DFT results

[r²SCAN] HgZn2SSe2 (space group Pm), point defect Al_Zn (site 2 of 4), on 1 of 8 sublattice sites: ΔE_sub = 0.47 eV
[r²SCAN] Ti3Ag3S8 (space group R-3m): cell length a = 7.185 Å, lattice parameter c = 18.86 Å
[PET-OMat-S (machine-learned potential)] La2CoGe2 (space group C2/m): heat of formation = -0.67 eV per atom
[HSE] Zn3As2O8 (space group P-1): strong optical absorption onset E_onset at 10 μm⁻¹ = 5.590 eV, reflectivity R(λ = 589 nm) = 8.135 %, optical constant n at 589 nm = 1.798, extinction coefficient k at 589 nm = 0.000, optical constant n at 193 nm = 2.078, extinction coefficient k at 193 nm = 0.292
[vdW-DF-cx] WOBr2I2 (space group C2/m), point defect S_Br, 16.7% S doping: density of electronic states g(E) within roughly 0.4 eV on either side of the Fermi level = 0.472 states/eV per atom
[LDA] Ga3Al5N7P (space group P3m1), point defect Sn_Al (site 1 of 5), on 1 of 15 sublattice sites (remark: doubtful: it includes the strain energy of another functional's geometry): ΔE_sub = 4.63 eV
[r²SCAN] vacancy-ordered double perovskite cesium platinum iodide, point defect Ba_Cs, 25% Ba doping: theoretical largest spacing between adjacent energy levels near the Fermi level = 1.215 eV, theoretical E_gap (HOMO-LUMO) = 0.000 eV; vs experiment: undoped Cs2PtI6 (Fm-3m): optical gap 1.3 eV (powder, UV-vis-NIR with integrating sphere)
[HSE] CoPdNi3(010) surface (space group Cm), d_slab = 3.8 Å: theoretical bandgap energy = 0.00 eV
[WC] Ti4Al3 (space group Cmmm), point defect V_Ti^0 (15-fold site), 28 atoms/cell: density of electronic states g(E) within roughly 0.4 eV on either side of the Fermi level = 0.810 states/eV per atom
[GGA-PBEsol] CrFe2Rh (space group I4/mmm), (100) surface, 3.6 Å film: γ_surf = 3.24 J/m2
[GGA-PBEsol] VMo3Ge8 (space group Immm): theoretical bandgap energy = 0.00 eV
[HSE06+D3] AsS2 (space group P21), point defect Ga_As (site 3 of 4), on 1 of 8 sublattice sites: theoretical largest spacing between adjacent energy levels near the Fermi level = 2.418 eV, theoretical E_gap (HOMO-LUMO) = 2.418 eV
[HSE] CdS (cadmium sulphide) (space group R3m), point defect V_S^0 (site 4 of 4), 32 atoms/cell: mean radial shift ⟨Δr⟩ of the defect's first neighbours (negative if inward) = -0.221 Å, maximum host-atom displacement = 0.652 Å
[HSE] Cu2MnGeSe4 (space group I-42m), neutral Li interstitial, 32-atom cell: total spin moment per cell = 19.48 μB, largest atomic spin magnetic moment = 4.485 μB
[HSE] KAl2NbO6(001) surface (space group C2/c), d_slab = 5.7 Å: theoretical minimum direct band gap = 5.525 eV
[GGA-PBEsol] MnGe4Se5 (space group I4): largest atomic spin magnetic moment = 4.076 μB
[GGA-PBEsol] AgBO2 (silver metaborate) (space group C2/c), (001)-oriented surface, d_slab = 9.5 Å: γ_surf = 0.70 J/m2
[GGA-PBEsol] Mg2ScAu4Al (space group R-3m), neutral Sc vacancy, 32-atom cell, from the pure elements: formation energy = 2.47 eV
[r²SCAN] Ga2AlB2As5 (space group R3m): cell length a = 3.765 Å, lattice parameter c = 46.64 Å, D_calc = 4.896 g/cm^3, mean nearest-neighbor separation = 2.238 Å, minimum nearest-neighbour distance = 2.066 Å
[Stillinger-Weber (force field)] Cd3Zn3Te2S2Se2 (space group Cm): bulk modulus B0 = 64 GPa
[GGA-PBEsol] LaIrZn, (11-20) slab, approx. thickness 11 Å, Ru instead of the outermost Ir: mean nearest-neighbor separation = 2.611 Å, height difference Δz between the highest and lowest atoms = 8.731 Å, distance from a substituted site to the nearest host atom in the film = 2.392 Å
[r²SCAN] SiC (silicon carbide) (space group Cm), point defect B_C (site 3 of 7), 14.3% B doping: cell length a = 22.62 Å, cell parameter along the b axis = 3.046 Å, lattice parameter c = 4.476 Å, mean dopant–neighbour distance over the 4 closest atoms = 1.774 Å, relative variation of the volume per atom = 2.321 %
[HSE] W2P3 (space group C2/m): density of electronic states g(E) within roughly 0.2 eV on either side of the Fermi level = 0.239 states/eV per atom
[r²SCAN] Ag4CuIn3(11-20) surface (space group P3m1), d_slab = 4.6 Å: γ_surf = 0.71 J/m2
[GGA-PBEsol] Pt8Te (space group I4/mmm), neutral Pt vacancy (next to 11 Pt and 1 Te), 27-atom cell: density of electronic states g(E) within roughly 0.4 eV on either side of the Fermi level = 0.935 states/eV per atom
[LDA] PtNi4 (space group I4/m): density of electronic states g(E) within roughly 0.2 eV on either side of the Fermi level = 1.619 states/eV per atom, degree of spin polarisation around EF = -69.19 %, largest atomic spin magnetic moment = 0.611 μB
[GGA-PBEsol] ordered W0.625Mo0.375 (space group Pmm2), point defect V_Mo^0 (next to 2 Mo and 6 W), supercell of 32 atoms, under tungsten-rich conditions: formation energy = 3.49 eV
[GGA-PBEsol] BaMnP2Se8 (space group P-3): net spin moment = 0.25 Bohr magnetons per atom
[PET-OMat-S+D3(BJ) (machine-learned potential)] BiRhBr6 (space group C2), 2D sheet, 2-layer slab: cleavage energy = 0.21 J/m2
[GGA-PBEsol] Ti4MnIr, (110) film, about 8 Å thick, with Cu for the outermost Ir: E_vac − EF = 4.25 eV
[r²SCAN] LiAlO2 (lithium aluminum oxide) (space group I41/amd), (110)-oriented surface, d_slab = 8.2 Å: E_vac − E_CBM = 1.61 eV
[optB88-vdW] BaPtBi (space group P-6m2), point defect Cs_Ba, on 1 of 8 sublattice sites: density of electronic states g(E) within roughly 0.4 eV on either side of the Fermi level = 0.641 states/eV per atom